Computed values

| compound | space group | expt. | method | remark | result |
|---|---|---|---|---|---|
| CaCu4Ge | F-43m, No. 216 | - | DFT-r2SCAN | - | bandgap pressure coefficient α_P 4.0 meV/GPa; calculated V(dE_g/dV) -0.41 eV; calculated hydrostatic deformation potential of the lowest direct gap (dE/d ln V) -2.97 eV; bulk modulus B 102 GPa |
| Ag2ZnF8 | P2_1/c, No. 14 | - | DFT-r2SCAN | - | bandgap pressure coefficient α_P -49.1 meV/GPa; calculated V(dE_g/dV) 1.59 eV; calculated hydrostatic deformation potential of the lowest direct gap (dE/d ln V) 1.23 eV; bulk modulus B 32.3 GPa |
| Dy3CuSiSe7 | P6_3, No. 173 | - | DFT-r2SCAN | 4f levels left out | bandgap pressure coefficient α_P -59.4 meV/GPa; calculated V(dE_g/dV) 3.54 eV; bulk modulus B 59.5 GPa |
| beta-copper(I) iodide | P6_3mc, No. 186 | CuI (F-43m): bulk modulus = 36.6 GPa (powder, high-pressure neutron diffraction) | r²SCAN+rVV10 | - | bandgap pressure coefficient α_P 65.4 meV/GPa; calculated V(dE_g/dV) -3.09 eV; calculated hydrostatic deformation potential of the lowest direct gap (dE/d ln V) -3.09 eV; bulk modulus B 47.2 GPa |
| Y2GeSe4 | Fd-3m | - | r²SCAN+rVV10 | - | bandgap pressure coefficient α_P -79.5 meV/GPa; calculated V(dE_g/dV) 4.13 eV; calculated hydrostatic deformation potential of the lowest direct gap (dE/d ln V) 4.14 eV; bulk modulus B 51.9 GPa |
| BaWF7 | P21/m | - | r²SCAN+U | - | bandgap pressure coefficient α_P -5.7 meV/GPa; calculated V(dE_g/dV) 0.26 eV; calculated hydrostatic deformation potential of the lowest direct gap (dE/d ln V) 0.41 eV; normalized volume derivative of the magnetic moment, (V/M)(dM/dV) 0.03; bulk modulus B 46.1 GPa |
| MgCuP | Pnma | - | DFT-r2SCAN | - | bandgap pressure coefficient α_P -4.4 meV/GPa; calculated V(dE_g/dV) 0.44 eV; calculated hydrostatic deformation potential of the lowest direct gap (dE/d ln V) -0.42 eV; bulk modulus B 101 GPa |
| magnesium pyrovanadate | C2/c, No. 15 | - | DFT-r2SCAN | - | bandgap pressure coefficient α_P 33.3 meV/GPa; calculated V(dE_g/dV) -1.64 eV; calculated hydrostatic deformation potential of the lowest direct gap (dE/d ln V) -0.65 eV; bulk modulus B 49.3 GPa |
| C10H14O3 | P2_1, No. 4 | - | r²SCAN+rVV10 | - | bandgap pressure coefficient α_P -96.4 meV/GPa; calculated V(dE_g/dV) 1.14 eV; calculated hydrostatic deformation potential of the lowest direct gap (dE/d ln V) 1.14 eV; bulk modulus B 11.8 GPa |
| gadolinium sesquichloride | C2/m, No. 12 | - | r²SCAN+rVV10 | - | bandgap pressure coefficient α_P -23.1 meV/GPa; calculated V(dE_g/dV) 0.74 eV; calculated hydrostatic deformation potential of the lowest direct gap (dE/d ln V) 0.75 eV; normalized volume derivative of the magnetic moment, (V/M)(dM/dV) 0.07; bulk modulus B 32.0 GPa |
| BiZn2O2(PO4) | Pnma | - | DFT-r2SCAN | - | bandgap pressure coefficient α_P 2.7 meV/GPa; calculated V(dE_g/dV) -0.29 eV; calculated hydrostatic deformation potential of the lowest direct gap (dE/d ln V) -0.45 eV; bulk modulus B 108 GPa |
| Hg-1212 | P4/mmm, No. 123 | Ba2CaCu2HgO6 (Hg-1212, P4/mmm): bulk modulus = 84 GPa (optimally doped) | DFT-r2SCAN | - | bandgap pressure coefficient α_P 2.2 meV/GPa; calculated V(dE_g/dV) -0.18 eV; calculated hydrostatic deformation potential of the lowest direct gap (dE/d ln V) -1.34 eV; normalized volume derivative of the magnetic moment, (V/M)(dM/dV) 0.16; bulk modulus B 83.9 GPa |
| ZnFe2(SeO3)4 | Pc, No. 7 | - | r²SCAN+U | - | bandgap pressure coefficient α_P 0.7 meV/GPa; calculated V(dE_g/dV) -0.04 eV; calculated hydrostatic deformation potential of the lowest direct gap (dE/d ln V) -0.01 eV; normalized volume derivative of the magnetic moment, (V/M)(dM/dV) 0.00; bulk modulus B 52.8 GPa |
| rhenium ditelluride | P-1, No. 2 | - | r²SCAN+rVV10 | - | bandgap pressure coefficient α_P -148 meV/GPa; calculated V(dE_g/dV) 4.54 eV; calculated hydrostatic deformation potential of the lowest direct gap (dE/d ln V) 1.98 eV; bulk modulus B 30.7 GPa |
| potassium cyanide | Cc, No. 9 | KCN (cubic, Fm-3m): bulk modulus = 14.3 GPa (single crystal, 298 K, derived from single-crystal elastic constants) | DFT-r2SCAN | - | bandgap pressure coefficient α_P -235 meV/GPa; calculated V(dE_g/dV) 3.70 eV; calculated hydrostatic deformation potential of the lowest direct gap (dE/d ln V) 3.66 eV; bulk modulus B 15.8 GPa |
| C14H8ClCuN5O4 | Cc, No. 9 | - | r²SCAN+rVV10 | - | bandgap pressure coefficient α_P -28.1 meV/GPa; calculated V(dE_g/dV) 0.43 eV; calculated hydrostatic deformation potential of the lowest direct gap (dE/d ln V) 0.70 eV; bulk modulus B 15.5 GPa |